Calculated properties

With HISS, we obtain for Ba3La (P-6m2) a bulk modulus B_0 of 11 GPa. Calculations on SnW2Se6 (C2/m) with r2SCAN+rVV10 yield a bulk modulus B_0 of 39 GPa. With DFT (LDA), we obtain for half-Heusler HfPtGe (F-43m) a bulk modulus B_0 of 175 GPa. With DFT (PBEsol), we obtain for the Pd-Cu-Sn compound Pd3CuSn2 (P4/mmm) a bulk modulus B_0 of 142 GPa. With PET-OMAD-S (machine-learned potential), we obtain for MgCa2NSb (P4/mmm) a bulk modulus B_0 of 67 GPa. Calculations on AlB2N3 (Imm2) with DFT (PBEsol) yield a bulk modulus B_0 of 302 GPa. Calculations on mercury gallium tin arsenide (HgGa2SnAs4) (I-42m) with DFT (PBEsol) yield a bulk modulus B_0 of 61 GPa. With SevenNet-0 (machine-learned potential), we obtain for the Au-In compound Au2In (I4/mcm) a bulk modulus B_0 of 80 GPa. With DFT (PBEsol), we obtain for FeSi-type cobalt monosilicide a bulk modulus B_0 of 242 GPa. Experimentally, it has a bulk modulus of 207 GPa. With DFT (PBEsol), we obtain for Ga7As3Sb4 (R3m) a bulk modulus B_0 of 57 GPa. Calculations on magnesium zinc gallium oxide (MgZn2Ga2O6) (R3m) with DFT (PBEsol) yield a bulk modulus B_0 of 163 GPa. With DFT (PBEsol), we obtain for Sr2Cu2HfSe5 (C2/m) a bulk modulus B_0 of 53 GPa. Calculations on the Y-Ru-Co-Zn compound Y2RuCoZn (Imm2) with DFT (PBEsol) yield a bulk modulus B_0 of 108 GPa. With PET-OMat-S (machine-learned potential), we obtain for the Pt-Ni-Cu-Ru compound Pt2Ni2CuRu3 (Fmmm) a bulk modulus B_0 of 233 GPa. With DFT (PBEsol), we obtain for the Ir-Co-Ni compound Ir2CoNi (C2/m) a bulk modulus B_0 of 296 GPa. With PET-OMat-S (machine-learned potential), we obtain for SrCu2GeSi (I4mm) a bulk modulus B_0 of 76 GPa.